Calculated properties

Formula, Space group, System, measured, Functional, Result
TiNbN2 (titanium niobium nitride), Pmm2, -, "Ti0.5Nb0.5N (alloy, Fm-3m): plasma energy 8.67 eV (film, ellipsometry)", r²SCAN, "density of states within about 0.2 eV of the Fermi level 0.587 states/eV per atom; mean Fermi velocity 2.868 10⁵ m/s; Drude plasma energy (mean over directions) 3.853 eV; resistivity times mean free path, ρλ (mean over directions) 11.29 10⁻¹⁶ Ω m²"
La-Cu-Au compound La2CuAu, Amm2, using the La2PtAu cell parameters, -, BEEF-vdW, density of states within about 0.2 eV of the Fermi level 1.029 states/eV per atom; mean Fermi velocity 2.818 10⁵ m/s
LuSi (lutetium silicide), Cmcm, -, -, PBEsol, "density of states within about 0.2 eV of the Fermi level 0.455 states/eV per atom; mean Fermi velocity 5.009 10⁵ m/s; Drude plasma energy (mean over directions) 4.164 eV; resistivity times mean free path, ρλ (mean over directions) 15.61 10⁻¹⁶ Ω m²"
Zr2VB4 (zirconium vanadium boride), Immm, +1.2% biaxial strain parallel to (001), -, r²SCAN, "density of states within about 0.2 eV of the Fermi level 0.447 states/eV per atom; energy relative to the unstrained cell 3.889 meV/atom; mean in-plane stress, positive in tension 4.565 GPa"
Zr-Hf-Mo compound ZrHfMo, P3m1, -, -, r2SCAN+rVV10, density of states within about 0.2 eV of the Fermi level 0.924 states/eV per atom
AuCu2AsTe4, I-42m, using the AgCu2AsTe4 cell parameters, -, PBEsol+D3, density of states within about 0.2 eV of the Fermi level 0.362 states/eV per atom
Ta-Nb-V compound TaNbV4, F-43m, using the ZrNbV4 cell parameters, -, r²SCAN, density of states within about 0.2 eV of the Fermi level 1.715 states/eV per atom
Ti-Ag-Cu compound Ti2AgCu, P4mm, using the Hf2AgCu cell parameters, -, LDA, density of states within about 0.2 eV of the Fermi level 0.669 states/eV per atom; mean Fermi velocity 3.481 10⁵ m/s
3R-NbS2, -, strained +1.5% in shear between [11-20] and [0001], -, r2SCAN+D3(BJ)-ATM, density of states within about 0.2 eV of the Fermi level 0.925 states/eV per atom; mean Fermi velocity 2.166 10⁵ m/s; energy relative to the unstrained cell 0.127 meV/atom; shear stress 0.140 GPa
black P, Cmce, -0.75% uniaxial strain along [100], -, LDA (VWN), density of states within about 0.2 eV of the Fermi level 0.040 states/eV per atom
D022 VAl3, -, +1% biaxial strain parallel to (110), -, AM05, "density of states within about 0.2 eV of the Fermi level 0.259 states/eV per atom; mean Fermi velocity 1.995 10⁵ m/s; energy relative to the unstrained cell 2.880 meV/atom; mean in-plane stress, positive in tension 3.228 GPa"
TiNbPd2, P4/mmm, -, -, PBEsol, density of states within about 0.2 eV of the Fermi level 1.003 states/eV per atom; mean Fermi velocity 4.160 10⁵ m/s; shear modulus (Hill average) 71.38 GPa; Young's modulus (Hill average) 190.8 GPa; elastic constant C11 232.3 GPa; elastic constant C12 184.2 GPa